Calculated properties

AsEuPZn$_{2}$ (space group P3m1) by SevenNet-0 (machine-learned potential) => elastic tensor component C$_{44}$ 19.93 GPa, Poisson's ratio (Voigt–Reuss–Hill average) 0.338, longitudinal sound velocity v$_{l}$ (polycrystalline) 3.805 km s⁻¹, shear sound speed (polycrystalline) 1.883 km s⁻¹, Θ$_{D}$ (elastic) 228.0 K
Ag$_{7}$Nb (space group Im-3m) by PBEsol => density of electronic states g(E) within roughly 0.2 eV on either side of the Fermi level 1.658 states/eV per atom
In6AlP5As2 (space group R3m) by PET-OMat-S (machine-learned potential) => V/N 26.5 A^3/atom
titanium(IV) oxide-II, -0.5% uniaxial strain along [001] by rigid-ion Morse (force field) (remark: without LO-TO splitting) => maximum zone-center phonon frequency (no LO-TO splitting) 854 cm-1; vs lab value: unstrained TiO2 (rutile, P42/mnm): highest zone-centre phonon = 826 cm⁻¹ (Raman-active B2g mode)
TaIrO4 (space group Cmmm) by revPBE => lowest zone-center optical phonon frequency (negative if imaginary) 37.32 cm-1
Al$_{2}$B$_{2}$MnV (space group Amm2), +1% biaxial strain in the (001) plane by PET-OMat-S (machine-learned potential) => strain-induced change in total energy 2.161 meV atom⁻¹, average in-plane stress (tensile positive) 3.150 GPa
AlB$_{3}$N$_{4}$ (space group Imm2), at 4 GPa by PBE+D3(BJ) => d$_{max}$ from Al to its first coordination shell 1.689 angstrom, relative volume change -9.018 %
wurtzite indium monophosphide by r²SCAN (remark: doubtful: it includes the strain energy of another functional's geometry) => enthalpy of formation -0.38 eV/atom; vs lab value: InP (cubic, F-43m): formation enthalpy = -85 kJ/mol
stishovite (silicon(IV) oxide) by PBE => elastic tensor component C$_{33}$ 686.1 GPa, elastic tensor component C$_{44}$ 223.5 GPa, Poisson's ratio (Voigt–Reuss–Hill average) 0.206, longitudinal sound velocity v$_{l}$ (polycrystalline) 11.42 km s⁻¹, shear sound speed (polycrystalline) 6.944 km s⁻¹, Θ$_{D}$ (elastic) 1135 K; vs lab value: C33 = 776 GPa (stishovite (rutile structure), 298 K), C44 = 252 GPa (stishovite (rutile structure), 298 K), Poisson's ratio = 0.217 (single crystal, Hill average of measured single-crystal constants), longitudinal speed of sound = 11.78 km/s (stishovite, polycrystal, 298 K, ultrasonic interferometry), transverse speed of sound = 7.36 km/s (stishovite, 298 K, isotropic average from elastic moduli), Debye temperature = 1183 K (single crystal, from elastic constants, mean sound speed from measured single-crystal elastic constants)
Cu$_{3}$ScSe$_{3}$ (space group R-3) by r²SCAN => electron effective mass 1.04 m₀
Cd2AsI (space group P3m1) by PET-OMAD-S+D3(BJ) (machine-learned potential) => bulk modulus 32 GPa
AgAsClNi (space group R3m), +0.8% biaxial strain in the (0001) plane by PBE => V/N 18.8 A^3/atom
GeSb2Se2Te2 (space group R3m) by rVV10 (remark: without LO-TO splitting) => maximum zone-center phonon frequency (no LO-TO splitting) 185 cm-1
Ga2Al2PSb3 (space group Pm), +2.25% biaxial strain in the (001) plane, other dimensions held by PBE0 => theoretical band gap 0.96 eV
γ′-GaNi$_{3}$, on the lattice of Ni3Si by CHGNet 0.3.0 (machine-learned potential) => lowest zone-center optical phonon frequency (negative if imaginary) 131.4 cm-1
ordered Si$_{1.5}$Sn$_{0.5}$C (space group P321) by HSE06 => theoretical minimum direct energy gap 2.034 eV
C$_{5}$Nb$_{2}$Ta$_{2}$W (space group R-3m), -1% biaxial strain in the (0001) plane by PBE (remark: doubtful: the k-mesh, or the interpolation on it, may be too coarse) => density of electronic states g(E) within roughly 0.2 eV on either side of the Fermi level 0.356 states/eV per atom
Al$_{2}$AuBi$_{2}$ (space group C2/c), -0.5% uniaxial strain along [001] by PBEsol => V/N 23.4 A^3/atom
ordered Hg$_{0.5}$Zn$_{0.5}$S$_{0.5}$Se$_{0.5}$ (space group P4/mmm) by PET-OMat-S (machine-learned potential) => V/N 20.8 A^3/atom
C$_{2}$O$_{8}$SiW (space group P3) by PBEsol => density of electronic states g(E) within roughly 0.4 eV on either side of the Fermi level 0.338 states/eV per atom
cubic perovskite Cl$_{3}$CsHg, -1.5% uniaxial strain along [110] by PBE (remark: without LO-TO splitting) => maximum zone-center phonon frequency (no LO-TO splitting) 199 cm-1
As$_{2}$Ga$_{3}$Sb (space group P3m1) by PET-OMat-S (machine-learned potential) => V/N 25.9 A^3/atom
RuPtGeSi (space group P4mm) by PBEsol => density of electronic states g(E) within roughly 0.2 eV on either side of the Fermi level 0.405 states/eV per atom, Fermi-surface average of v$_{F}$ 4.466 10⁵ m/s
ordered Sc$_{0.75}$In$_{0.25}$N (space group Pm-3m) by LDA => lattice parameter a 4.479 angstrom, density 5.650 g/cm^3, average nearest-neighbor distance 2.239 angstrom
Ca$_{3}$GeSe$_{4}$ (space group Pm-3m) by PET-MAD-S 1.6 (machine-learned potential) => enthalpy of formation -1.77 eV/atom
NbMoSe2Te2 (space group P2/m) by LDA (remark: doubtful: it relaxed to a cell whose proportions differ from the given one's by over 8%) => density of electronic states g(E) within roughly 0.2 eV on either side of the Fermi level 0.530 states/eV per atom
AsB$_{3}$Sb$_{2}$ (space group Imm2), +0.75% biaxial strain in the (001) plane by MACE-MPA-0 (machine-learned potential) => V/N 16.9 A^3/atom
vacancy-ordered double perovskite cesium titanium(IV) chloride by PBEsol (remark: doubtful) => directionally averaged hole effective mass (harmonic mean) 1.889 m₀
ordered Sn$_{0.5}$Si$_{0.5}$O$_{2}$ (space group P2$_{1}$/c), +2.4% biaxial strain in the (001) plane by revPBE => directionally averaged hole effective mass (harmonic mean) 1.544 m₀
Al$_{3}$Ru$_{3}$Ti$_{2}$ (space group P-4m2) by PBE => density of electronic states g(E) within roughly 0.2 eV on either side of the Fermi level 0.502 states/eV per atom
tungsten diarsenide (space group P6$_{2}$22) by WC => density of electronic states g(E) within roughly 0.2 eV on either side of the Fermi level 0.511 states/eV per atom
Hf$_{3}$O$_{8}$Sn (space group P-43m) by PBE => electron effective mass 0.74 m₀